Compound, Space group, System, Method, Remark, Result, measured
HfV4S5Se5, #156, -, optB86b-vdW, -, density of electronic states g(E) within roughly 0.4 eV on either side of the Fermi level 0.677 states/eV per atom; spin polarization near the Fermi level 8.97 %; maximum atom-resolved spin moment 0.771 μ_B, -
VTa2NbSe8, #47, -, GGA-PBEsol, -, enthalpy of formation -0.6 eV/atom, -
Nb2SC, #44, -, PW91, -, total DOS at the Fermi energy 0.217 states/eV per atom; average Fermi velocity 3.173 10⁵ m/s, -
WHfSe2Te2, P-6m2, -2% uniaxial strain along [11-20], r2SCAN+D3(BJ), -, c-axis length 13.73 angstrom; density ρ 8.692 g/cm3; mean NN distance 2.690 angstrom; shortest Se–X distance (X in the first shell) 2.576 angstrom; maximum first-shell Se–neighbour separation r_max 2.605 angstrom; strain averaged over the two transverse directions 0.779 %, -
LiMg6GaO8, #123, +2% axial strain along [110] at fixed cross-section, GGA-PBE, -, softest optical mode frequency at q = 0 (negative if unstable) 115.9 cm-1; ε∞ (isotropic average) 3.467; long-wavelength index of refraction (isotropic average) 1.862, -
ordered PbTi0.5Hf0.5O3, #123, at 4 GPa, PET-MAD-S 1.6 (machine-learned potential), -, volume 13 Å³ per atom, -
HfGeO4 (hafnium germanate), #119, -, HSEsol, -, calculated bandgap energy 4.5 eV, -
LaBiIn2O6, #164, -2.4% equibiaxial strain in (0001), GGA-PBEsol, -, mh* (harmonic average over directions) 1.872 m_0; E(ε) − E(0) 11.10 meV/atom; ⟨σ∥⟩ (tension positive) -4.938 GPa, -
La2O2Se (lanthanum oxyselenide), #164, uniaxially strained by +1% along [0001], GGA-PBEsol, -, strain averaged over the two transverse directions -0.277 %, -
trigonal trimagnesium diarsenide, -, -2% equibiaxial strain in (10-10), PET-MAD-S 1.6+D3(BJ) (machine-learned potential), -, volume 20 Å³ per atom, unstrained Mg3As2 (Pn-3m): volume = 22.70 Å³/atom (diffraction)
ordered In0.5Ga0.5Sb, #156, uniaxially strained by +2% along [11-20], GGA-PBEsol, -, volume 32 Å³ per atom, -
TiAlC2, P4/mmm, -, rev-vdW-DF2, -, elastic stiffness coefficient c13 126.1 GPa; elastic stiffness coefficient c33 367.9 GPa; elastic stiffness coefficient c44 86.51 GPa; Hill-averaged Poisson ratio 0.283; longitudinal wave speed cL in a polycrystal 9.420 km/s; transverse sound velocity vt of the polycrystalline aggregate 5.185 km/s, -
Nb8CN7, C2/m, -1% uniaxial strain along [100], optB88-vdW, -, density of electronic states g(E) within roughly 0.4 eV on either side of the Fermi level 0.283 states/eV per atom, -
ordered SnS0.6Se1.4, #8, +6.75% [010]/[100] shear strain, HSE06@PBE, -, calculated Eg^dir 1.212 eV, -
YNbSe4, #187, -, PBE+D3(BJ), -, volume 24 Å³ per atom, -
wurtzite aluminium nitride, #186, -, HSEsol, -, calculated Eg^dir 5.441 eV, "band gap = 6.2 eV (wurtzite, 298 K)"
Ti2CuAl, #47, +4.5% [001]/[100] shear strain, GGA-PBE, -, mean NN distance 2.659 angstrom; shortest Ti–X distance (X in the first shell) 2.635 angstrom; maximum first-shell Ti–neighbour separation r_max 2.910 angstrom, -
InGa2AlO6, Cm, -, SevenNet-l3i5 (machine-learned potential), without LO-TO splitting, highest Γ-point phonon frequency 729 cm-1, -
GaB7N8, #44, -, rev-vdW-DF2, -, volume 10 Å³ per atom, -
α-quartz BeF2, P3121, +2.25% shear strain between [11-20] and [0001], GGA-PBE, doubtful, mh* (harmonic average over directions) 6.272 m_0, -
KLaSn2O6, I-42m, -2.25% biaxial strain in the (001) plane, HSE06@PBE, -, calculated bandgap energy 3.7 eV, -
ScAgSTe, Pmm2, -, GGA-PBEsol, -, softest optical mode frequency at q = 0 (negative if unstable) 65.58 cm-1, -
Sr2RuNbO6, #123, -0.8% equibiaxial strain in (110), GGA-PBE, -, strain perpendicular to the (110) plane 0.652 %, -
rhombohedral barium titanium oxide, -, -1.2% equibiaxial strain in (0001), rigid-ion Morse (force field), doubtful, E(ε) − E(0) 4.535 meV/atom; ⟨σ∥⟩ (tension positive) -4.818 GPa, -